DFT results

Crystal & Case & Functional & Average volume per atom [Å³ per atom] & measured \\
\hline
beta-brass (CuZn) & (110) in-plane biaxial strain of -2.4% & r2SCAN & 12 & unstrained CuZn (Pm-3m): volume = 12.77 Å³/atom (diffraction) \\